{"compound": "Li4OsO5", "space_group": "C2/c", "method": "r2SCAN meta-GGA", "formation energy [eV/atom]": -1.82}
{"compound": "NaBaBi", "space_group": "Pnma", "method": "DFT (PBE)", "mass density [g cm⁻³]": 5.44, "energy above the lowest-energy combination of other phases [meV atom⁻¹]": 9, "E_coh [eV/atom]": 2.61}
{"compound": "Mg4N2Se", "space_group": "R-3m", "method": "r2SCANh", "theoretical E_g^dir [eV]": 1.65, "mass density [g cm⁻³]": 3.01, "energy above the lowest-energy combination of other phases [meV atom⁻¹]": 197}
{"compound": "cesium iron oxide (CsFeO₂)", "space_group": "Ima2, no. 46", "method": "r2SCAN linear response, Monte Carlo", "linear-response Néel temperature T_N [K]": 1055}
{"compound": "lutetium yttrium bromide (LuYBr₃)", "space_group": "C2/m, no. 12", "method": "HSE06 hybrid DFT", "theoretical E_g^dir [eV]": 1.35}
{"compound": "yttrium cobalt aluminum silicide (Y₃CoAl₃Si₂)", "space_group": "P6̄2m, no. 189", "method": "DFT (PBE)", "mass density [g cm⁻³]": 4.52, "energy above the lowest-energy combination of other phases [meV atom⁻¹]": -25, "E_coh [eV/atom]": 4.83, "total density of states (TDOS) at E_F [per eV per atom]": 0.29}
{"compound": "P₂O₅", "space_group": "P321, no. 150", "method": "r2SCAN+rVV10", "mean atomic volume [Å3/atom]": 12.4, "expt.": "P2O5 (Pnma): volume 11.69 Å³/atom (diffraction)"}
{"compound": "Rb₂AgPS₄", "space_group": "Ibam, no. 72", "method": "r2SCAN+rVV10", "total magnetic moment per atom [Bohr magnetons per atom]": 0.00}
{"compound": "BaSmCuFeO₅", "space_group": "P4mm, no. 99", "method": "r2SCAN+U", "remark": "4f levels left out", "theoretical E_g^dir [eV]": 1.15}
{"compound": "barium platinum germanide (BaPtGe)", "space_group": "P2₁3, no. 198", "method": "r2SCAN meta-GGA", "total magnetic moment per atom [Bohr magnetons per atom]": 0.00}
{"compound": "La3CdAlS7", "space_group": "P63", "method": "r2SCANh", "theoretical band gap E_g [eV]": 3.39}
{"compound": "yttrium niobium nitride (YNb₄N₅)", "space_group": "R3̄m, no. 166", "method": "r2SCAN meta-GGA", "G [GPa]": 190, "Young's modulus (Y) [GPa]": 470}
{"compound": "potassium thallium gold oxide (KTl₂AuO₂)", "space_group": "Pnnm, no. 58", "method": "HSE06 hybrid DFT", "theoretical band gap E_g [eV]": 1.11}
{"compound": "Sc-Zn-Al compound ScZnAl", "space_group": "Imma, no. 74", "method": "r2SCAN meta-GGA", "mean atomic volume [Å3/atom]": 17.2}
{"compound": "palladium niobium sulfide (PdNb₂S₄)", "space_group": "Pbam, no. 55", "method": "r2SCAN+rVV10", "mass density [g cm⁻³]": 4.63, "energy above the lowest-energy combination of other phases [meV atom⁻¹]": 378, "E_coh [eV/atom]": 5.06, "total density of states (TDOS) at E_F [per eV per atom]": 0.71}
{"compound": "Al4TeS5", "space_group": "Imm2", "method": "HSEsol", "mean atomic volume [Å3/atom]": 24.2}
{"compound": "Na-In-Bi compound Na₂InBi", "space_group": "P4/mmm, no. 123", "method": "r2SCAN meta-GGA", "formation energy [eV/atom]": -0.30}
{"compound": "orthorhombic perovskite SrHfO₃", "space_group": "Pnma, no. 62", "method": "HSE06 hybrid DFT", "theoretical band gap E_g [eV]": 5.86, "expt.": "SrHfO3 (Pnma): band gap 6.1 eV (film, spectroscopic ellipsometry)"}
{"compound": "Mo₃Se₂I₂", "space_group": "P1̄, no. 2", "system": "nonmagnetic calculation", "method": "r2SCAN meta-GGA", "mass density [g cm⁻³]": 6.62, "E_coh [eV/atom]": 4.02}
{"compound": "Hf-Ti-Ir compound Hf₃Ti₂Ir₃", "space_group": "P6₃/mcm, no. 193", "method": "r2SCAN meta-GGA", "mass density [g cm⁻³]": 14.36, "energy above the lowest-energy combination of other phases [meV atom⁻¹]": -15, "E_coh [eV/atom]": 7.13, "total density of states (TDOS) at E_F [per eV per atom]": 0.91}
{"compound": "barium zirconium tin oxide (Ba₂ZrSnO₆)", "space_group": "Fm3̄m, no. 225", "method": "G0W0 with the Bethe-Salpeter equation (from r2SCAN)", "theoretical optical bandgap at the G0W0/BSE level [eV]": 5.73, "lowest direct exciton energy (G0W0+BSE) [eV]": 5.79, "theoretical excitonic binding energy entering the optical bandgap [eV]": 0.64, "expt.": "BaZr0.5Sn0.5O3 (alloy, Pm-3m): band gap 4.2 eV (UV-vis diffuse reflectance at room temperature)"}
{"compound": "orthorhombic-II HfO₂", "method": "HSE06 hybrid DFT", "theoretical E_g^dir [eV]": 4.98, "expt.": "HfO2 (monoclinic, P21/c): smallest direct gap 5.61 eV (powder, 300 K, diffuse reflectance)"}
{"compound": "calcium manganese oxide (Ca₅Mn₄O₁₀)", "space_group": "C2/m, no. 12", "method": "r2SCAN+U", "maximum magnetic moment on an individual atom [μB]": 4.10, "magnetisation μ_0M [T]": 0.00, "magnetic energy difference ΔE = E_other − E_FM (lowest-energy other order) [meV per magnetic atom]": -16.4}
{"compound": "potassium tin arsenide (KSnAs)", "space_group": "P6₃mc, no. 186", "method": "HSE06 hybrid DFT", "theoretical E_g^dir [eV]": 0.92}